Simulation summary

GGA-PBEsol gives Ti3V3MoW2Co3 (space group Imm2) a DOS near EF (about ±0.4 eV) of 0.782 states/eV per atom, an arithmetic mean of the Voigt and Reuss shear moduli of 99.74 GPa, an E_VRH of 260.1 GPa, a maximum zone-centre phonon frequency ω_max of the modelled cell of 321.5 1/cm, a ΔH_mix relative to TiVMoCo (F-43m) and TiVWCo (F-43m) of 0.150 meV/atom and a ν_VRH of 0.304.
GGA-PBEsol predicts that La2TaNb3Ir4 (space group C222) has a DOS near EF (about ±0.4 eV) of 0.672 states/eV per atom, an arithmetic mean of the Voigt and Reuss shear moduli of 54.52 GPa, an E_VRH of 147.3 GPa, a maximum zone-centre phonon frequency ω_max of the modelled cell of 275.7 1/cm, a ΔH_mix relative to LaTa2Ir2 (I4/mmm) and LaNb2Ir2 (I4/mmm) of 0.624 meV/atom and a ν_VRH of 0.351.
MS-PBEl gives Hf2MoIn (space group Cmmm) a DOS near EF (about ±0.4 eV) of 0.555 states/eV per atom.
HSEsol+SOC predicts that C7Ge4Si (space group P3m1) has a DOS near EF (about ±0.4 eV) of 0.086 states/eV per atom.
GGA-PBEsol gives RuPd2Al3 (space group P4/mmm) a DOS near EF (about ±0.4 eV) of 0.306 states/eV per atom and a maximum zone-centre phonon frequency ω_max of the modelled cell of 396.1 1/cm.
r²SCAN predicts that HfV3C4 (space group Pm-3m) has a DOS near EF (about ±0.4 eV) of 0.518 states/eV per atom, a maximum zone-centre phonon frequency ω_max of the modelled cell of 800.3 1/cm and a ΔH_mix relative to HfC (Fm-3m) and VC (Fm-3m) of 154.3 meV/atom.
WC predicts that VAu2 (space group Cmcm) has a DOS near EF (about ±0.4 eV) of 0.895 states/eV per atom and a largest single-site spin moment (m_max) of 2.010 μB.
LDA predicts that VCrB4 (space group Pmmm) has a DOS near EF (about ±0.4 eV) of 0.569 states/eV per atom and a largest single-site spin moment (m_max) of 0.000 μB.
HSE predicts that Zr2TiTe6 (space group R-3) has a DOS near EF (about ±0.4 eV) of 0.243 states/eV per atom.
r²SCAN predicts that Pd2InF8 (space group C2/m) (-1% uniaxial strain along [010]) has a DOS near EF (about ±0.4 eV) of 0.228 states/eV per atom, an energy difference ΔE with respect to the unstrained lattice of 0.672 meV/atom and a σ_uniaxial (tensile > 0) of -1.230 GPa.
r2SCAN+SOC predicts that MoTaNbAl9 (space group Fmm2) has a DOS near EF (about ±0.4 eV) of 0.298 states/eV per atom.
optB86b-vdW predicts that Rh4NiPtAl6 (space group I4/mmm) has a DOS near EF (about ±0.4 eV) of 0.430 states/eV per atom.
GGA-PBEsol gives TiRh (space group Cmcm) a DOS near EF (about ±0.4 eV) of 0.965 states/eV per atom.
GGA-PBEsol gives AlB2-type MnB2 (space group P6/mmm) a DOS near EF (about ±0.4 eV) of 0.271 states/eV per atom and a largest single-site spin moment (m_max) of 2.130 μB. Experimentally, MnB2 (P6/mmm) has an ordered moment of 2.6 μB (powder, for Mn, neutron diffraction).
optB88-vdW predicts that Cu2InO4 (space group I41/a) has a DOS near EF (about ±0.4 eV) of 0.482 states/eV per atom, a DOS spin polarization near EF of 1.92 % and a largest single-site spin moment (m_max) of 0.021 μB.
WC predicts that V4AlZn5 (space group P1) has a DOS near EF (about ±0.4 eV) of 0.636 states/eV per atom.